First-principles data

| compound | space group | functional | theoretical E<sub>g</sub>^dir [eV] | volumetric mass density [g/cm3] | measured |
|---|---|---|---|---|---|
| Sr2GaNbO6 | I4/m | r2SCANh | 4.80 | 5.92 | band gap 3.8 eV (powder, diffuse reflectance) |